Calculated properties

formula & space group & case & functional & remark & result & observed \\
\hline
Ag$_3$Pt & Pm$\bar{3}$m & neutral Ag monovacancy, Ag-rich case, periodic cell with 32 atoms & DFT-PBEsol & - & formation energy 1.3 eV & - \\
MoS$_6$Sn$_2$ & C2/m & nanosheet, layer count 2 & rev-vdW-DF2 & - & energy of cleavage 0.2 J m⁻² & - \\
(11$\bar{2}$0)-oriented CdGe$_2$Li$_2$Sn surface & R3m & 6.7 Å thin film & DFT-PBE & - & density of electronic states g(E) within roughly 0.2 eV on either side of the Fermi level 0.421 states/eV per atom & - \\
GaPt$_6$Sn & P4/mmm & In dopant on a Sn site, site fraction 1/4 & optB88-vdW & doubtful: it includes the strain energy of another functional's geometry & substitution energy 0.0 eV & - \\
PtCu5 & P-3m1 & - & DFT-PBEsol & - & cell volume per atom 12 Å³ per atom & - \\
CoPtNi & I4mm & (110) surface, 3.7 Å film & DFT-PBEsol & - & density of electronic states g(E) within roughly 0.2 eV on either side of the Fermi level 1.461 states/eV per atom; spin polarization near the Fermi level -69.64 %; maximum spin magnetic moment on a single atom 1.980 μ_B & - \\
P$_2$S$_3$Y$_4$ & P$\bar{4}$3m & - & PET-MAD-S 1.6 (machine-learned potential) & - & Poisson's ratio (Hill) 0.394; longitudinal wave velocity of the polycrystalline aggregate 4.707 km/s; polycrystalline transverse sound velocity 1.972 km/s; θ$_D$ from the mean sound velocity 214.7 K & - \\
CdHgTe$_2$ & P3m1 & Al dopant on a Hg site, site fraction 1/9 & DFT (LDA) & - & computed gap between the highest occupied and lowest unoccupied levels 0.000 eV & - \\
α-N$_4$Si$_3$ & - & Al dopant on a Si site (site 1 of 2), site fraction 1/12 & SCAN & doubtful: the moment doesn't fit the electron count, so bands are partly filled on this k-mesh & computed widest DOS gap near the Fermi level E$_F$ 5.322 eV; computed gap between the highest occupied and lowest unoccupied levels 0.000 eV & undoped N4Si3 (P31c): optical gap 5.6 eV (powder, diffuse reflectance edge) \\
(11$\bar{2}$0)-oriented SSeZn$_2$ surface & R3m & 5.8 Å thin film & DFT-PBE & - & CBM depth below vacuum 3.4 eV & - \\
(100)-oriented Co$_4$Fe$_2$Ni surface & C2/m & 5.0 Å thin film & DFT-PBEsol & - & surface energy per unit area 2.9 J m⁻² & - \\
Pb2SSe & Pmn21 & - & DFT-PBEsol & without LO-TO splitting & top zone-centre optical mode 179 cm⁻¹ & - \\
Mo$_4$S$_3$Se$_4$Te & - & nanosheet & SevenNet-l3i5 (machine-learned potential) & - & mixing energy relative to isostructural MoSSe and MoTeSe sheets 11.90 meV atom⁻¹ & - \\
(11$\bar{2}$0)-oriented AsBrNaY surface & R3m & 8.2 Å thin film & PET-OMat-S (machine-learned potential) & - & surface energy per unit area 0.6 J m⁻² & - \\
(001)-oriented rock-salt CHf surface & Fm$\bar{3}$m & 7.0 Å thin film & DFT-r2SCAN & - & density of electronic states g(E) within roughly 0.2 eV on either side of the Fermi level 0.142 states/eV per atom & - \\
(110)-oriented Ac surface & Fm$\bar{3}$m & 11.7 Å thin film & DFT (LDA) & - & vacuum work function 3.0 eV & - \\
In5AlAs2Sb4 & Pm & - & DFT-r2SCAN & - & average distance from As to its 4 nearest neighbors 2.671 Å & - \\
CuSe2 & Pnnm & (010) surface, 6.1 Å film & DFT-PBE & doubtful: it includes the strain energy of another functional's geometry & surface energy per unit area 0.2 J m⁻² & - \\
Mo$_4$Re & C2/m & - & MACE-MPA-0 (machine-learned potential) & - & lowest zone-centre optic mode frequency (negative when imaginary) 106.9 cm⁻¹ & - \\
Cu$_5$MgS$_6$ & Cm & Al dopant on a Cu site (site 1 of 5), dopant: Al, 10% & PBEsol+D3(BJ) & - & density of electronic states g(E) within roughly 0.4 eV on either side of the Fermi level 0.682 states/eV per atom & - \\
As$_2$Ni$_4$Zr & P4$_2$/mnm & - & DFT-PBEsol & - & cell volume per atom 13 Å³ per atom & - \\
AuGaAl & R-3m & - & PET-MAD-S 1.6 (machine-learned potential) & - & elastic constant C$_{44}$ 23.53 GPa & - \\
MgO$_6$Si$_2$Zn & R3 & neutral Si-on-Mg antisite defect, 40-site supercell, all Δμ = 0 relative to the elemental phases & MACE-MPA-0 (machine-learned potential) & - & formation energy 4.8 eV & - \\
(100)-oriented AlO$_4$Ta surface & C2/m & 5.8 Å thin film & DFT (LDA) & - & ionisation energy 7.9 eV & - \\
Al$_3$InP$_4$ & P$\bar{4}$3m & - & MACE-MPA-0 (machine-learned potential) & - & cell volume per atom 22 Å³ per atom & - \\
monoclinic ZrO2 & P21/c & (001) surface, 5.2 Å film & DFT-PBEsol & - & surface energy per unit area 1.3 J m⁻² & ZrO2 (monoclinic, P21/c): mean surface energy 2.9 J/m² (surface enthalpy, hydrated surface, averaged over facets, calorimetry on nanoparticles) \\
Pt$_3$SSe$_4$Te & - & nanosheet & DFT-HSE06 & doubtful & ionisation energy 6.2 eV & - \\
CaSnSiO5 & C2/c & Nb substituting for Si, 1 in 4 & RPBE & doubtful: it includes the strain energy of another functional's geometry & substitution energy 2.4 eV & - \\
CrSi2-type Ge$_2$Ta & - & - & DFT-PBE & - & density of electronic states g(E) within roughly 0.4 eV on either side of the Fermi level 0.337 states/eV per atom; Hill shear modulus 105.7 GPa; Hill-averaged Young's modulus 256.8 GPa; elastic constant C$_{11}$ 273.9 GPa; elastic constant C$_{12}$ 77.53 GPa; elastic constant C$_{13}$ 68.32 GPa & - \\
(11$\bar{2}$0)-oriented Al$_2$As$_2$In$_3$P$_3$ surface & R3m & 6.1 Å thin film & DFT-PBEsol & - & surface energy per unit area 0.7 J m⁻² & - \\
(10$\bar{1}$0)-oriented C$_3$NbTa$_2$ surface & P$\bar{3}$m1 & 8.2 Å thin film & DFT-r2SCAN & - & surface energy per unit area 3.4 J m⁻² & - \\
Ge$_3$SiTi$_2$ & C2 & - & DFT-PBE & - & shortest interatomic distance 2.614 Å & - \\